Calculations on TaMo₂Ga (P4/mmm) with WC yield a V/N of 16 Å^3/atom. Calculations on RbCsNa2SeS (Imm2) with r2SCAN yield a V/N of 31 Å^3/atom. Calculations on Be4Se3S (Amm2) with PET-OMAD-S (machine-learned potential) yield a V/N of 17 Å^3/atom. Calculations on Sn₄SSe₃ (Pmmm) with HSE06 yield a V/N of 27 Å^3/atom. With PET-MAD-S 1.6+D3(BJ) (machine-learned potential), we obtain for Cs₂PbH₄ (I4/mmm) a V/N of 23 Å^3/atom. Measurements on PtGe2 (Pnnm) find a volume of 17.39 Å³/atom (diffraction). With r2SCAN, we obtain for platinum digermanide (PtGe₂) (Fm3̄m) a V/N of 18 Å^3/atom. Calculations on Ba2CdWO6 (I4/m) (at 6 GPa) with r2SCAN yield a V/N of 14 Å^3/atom. Calculations on Na₂InGaSe₄ (I4̄) (pressurized to 1.5 GPa) with PET-OMat-S (machine-learned potential) yield a V/N of 28 Å^3/atom. Experiment gives CaCuSb (P63/mmc) a volume of 23.29 Å³/atom (diffraction). With PBEsol, we obtain for CaCuSb (P4/nmm) a V/N of 22 Å^3/atom. Calculations on BaY (P3̄m1) with HSE06 yield a V/N of 45 Å^3/atom. Calculations on CdZn4Se4Te (R3m) (-0.8% biaxial strain in the (11-20) plane) with r2SCAN yield a V/N of 25 Å^3/atom. Calculations on Pt₂SeS (Fmmm) with r2SCAN yield a V/N of 20 Å^3/atom. With SG4, we obtain for Cu₃Rh (Immm) a V/N of 12 Å^3/atom. Experimentally, SiC (P3m1) at ambient pressure has a volume of 10.34 Å³/atom (diffraction). Calculations on 10H-silicon carbide (P3m1) (pressurized to 16 GPa) with PET-MAD-S 1.6 (machine-learned potential) yield a V/N of 10 Å^3/atom. Calculations on RhCu₂Al (P4/mmm) with BLYP yield a V/N of 14 Å^3/atom. With PET-MAD-S 1.6 (machine-learned potential), we obtain for WMo₂ (P1̄) ((010) biaxial strain, ε = +3%) a V/N of 16 Å^3/atom. With HSE06, we obtain for Rh3Pt3Au2Zn4 (I4/mmm) a V/N of 15 Å^3/atom. With r2SCAN, we obtain for VRuPtAu (Pmmm) (remark: doubtful) a V/N of 15 Å^3/atom. Calculations on Sc6GaN7 (I4/mmm) with N12 yield a V/N of 11 Å^3/atom. When ZrSiO4 (I41/a) at ambient pressure is measured, the volume is 10.09 Å³/atom (diffraction). With PBEsol, we obtain for reidite (zirconium silicate) (I4₁/a) (pressurized to 5 GPa) a V/N of 10 Å^3/atom. With r2SCAN, we obtain for TiNbAl₂ (P4/mmm) a V/N of 16 Å^3/atom. Calculations on In₄GaSb₃As₂ (R3m) with HSE06 yield a V/N of 31 Å^3/atom. With AM05, we obtain for calcium nitride (Ca₃N₂) (P3̄m1) a V/N of 17 Å^3/atom. When unstrained ZnO (P63mc) is measured, the volume is 11.90 Å³/atom (293 K, diffraction). Calculations on zinc oxide (ZnO) ((101̄0) biaxial strain, ε = -3%) with Tersoff (force field) yield a V/N of 12 Å^3/atom.